Computed values

PET-OMat-S (machine-learned potential) predicts that tetragonal CoLaP (space group I41md) (-0.8% biaxial strain in the (001) plane) has a volume per atom of 18.8 Å³ per atom.
In experiments on BaF6Zr (Cmme), the volume is 15.02 Å³/atom (293 K, diffraction). PBEsol predicts that orthorhombic BaF6Zr (space group Cmme) has a volume per atom of 14.8 Å³ per atom.
SevenNet-l3i5+D3(BJ) (machine-learned potential) gives rhombohedral Ag6N2O6SSe (space group R3) a volume per atom of 14.5 Å³ per atom.
LDA predicts that tetragonal GeMg2Sb4Si (space group I-4) has a volume per atom of 30.1 Å³ per atom.
PBEsol predicts that rhombohedral Mo3Se8Sn (space group R-3) has a volume per atom of 20.6 Å³ per atom.
PET-OMAD-S (machine-learned potential) gives cubic AgPd (space group Fd-3m) a volume per atom of 15.5 Å³ per atom.
MACE-MPA-0 (machine-learned potential) predicts that tetragonal PtRu (space group P4/nmm) has a volume per atom of 14.8 Å³ per atom.
HSE06 predicts that tetragonal NiPd4 (space group I4/mmm) (-2% uniaxial strain along [110]) has a volume per atom of 14.4 Å³ per atom.
r²SCAN+rVV10 gives O7Sb2Sr2 weberite a volume per atom of 13.5 Å³ per atom.
rev-vdW-DF2 gives CaYTeSe (space group R3m) a volume per atom of 27.4 Å³ per atom.
PET-MAD-S 1.6 (machine-learned potential) gives tetragonal BrClFr2K2O (space group I4mm) a volume per atom of 35.9 Å³ per atom.
MS-B86bl predicts that tetragonal N3YZr2 (space group I4/mmm) (+0.5% biaxial strain in the (001) plane) has a volume per atom of 13.0 Å³ per atom.
HSE12s predicts that CaMgAg (space group I4mm) has a volume per atom of 25.4 Å³ per atom.
rSCAN gives VMnGa2 (space group F-43m) (remark: doubtful: a missing or small moment may come from starting with too little spin, or none) a volume per atom of 12.8 Å³ per atom.
In the lab, AlO3Y (P63/mmc) at ambient pressure shows a volume of 12.34 Å³/atom (diffraction). PET-OMat-S (machine-learned potential) predicts that orthorhombic AlO3Y (space group Pnma) (at 6 GPa) has a volume per atom of 10.1 Å³ per atom.
Measurements on NbSi2 (P6222) find a volume of 14.60 Å³/atom (diffraction). MS0 predicts that orthorhombic NbSi2 (space group Cmcm) has a volume per atom of 14.9 Å³ per atom.
N12 gives trigonal Ag2AuPd9 (space group P-3m1) a volume per atom of 15.3 Å³ per atom.
r2SCAN predicts that orthorhombic BiIn4P3 (space group Amm2) has a volume per atom of 28.6 Å³ per atom.
rVV10 predicts that trigonal SSeZr (space group P3m1) has a volume per atom of 24.6 Å³ per atom.
HSE06 predicts that SrCdOTe (space group Cmc21) has a volume per atom of 26.5 Å³ per atom.
PET-MAD-S 1.6 (machine-learned potential) gives PdZn2 (space group P4/mmm) a volume per atom of 17.1 Å³ per atom.
r2SCAN predicts that trigonal AlAs2Ga2P (space group P3m1) (at 2 GPa) has a volume per atom of 21.4 Å³ per atom.
r2SCAN predicts that hexagonal Ca3Na3P2Sb (space group P-62m) has a volume per atom of 24.6 Å³ per atom.
PET-OMat-S (machine-learned potential) predicts that orthorhombic CdHg4Se4Te (space group Imm2) has a volume per atom of 31.9 Å³ per atom.
HSE06 gives Fr3CsPt2H4 (space group Amm2) a volume per atom of 28.2 Å³ per atom.
OFR2 gives tetragonal Au4GeMg2Zr (space group P4/mmm) a volume per atom of 18.0 Å³ per atom.
r2SCAN gives In2Ga2SbAs3 (space group C2) a volume per atom of 27.0 Å³ per atom.
LDA gives orthorhombic Au2CaP2Sr (space group Imm2) a volume per atom of 20.8 Å³ per atom.
r2SCAN predicts that cubic Cs2Se (space group Fm-3m) has a volume per atom of 50.3 Å³ per atom.
TM gives tetragonal AlPd4Zn3 (space group I4/mmm) (remark: doubtful: the cell isn't fully relaxed) a volume per atom of 13.8 Å³ per atom.
r²SCAN+SOC gives rhombohedral CdP2Rb4 (space group R-3m) a volume per atom of 40.6 Å³ per atom.
Experiment gives TiO2 (P42/mnm) a volume of 10.39 Å³/atom (300 K, diffraction). PET-OMat-S (machine-learned potential) gives TiO2 (space group C2/m) a volume per atom of 12.0 Å³ per atom.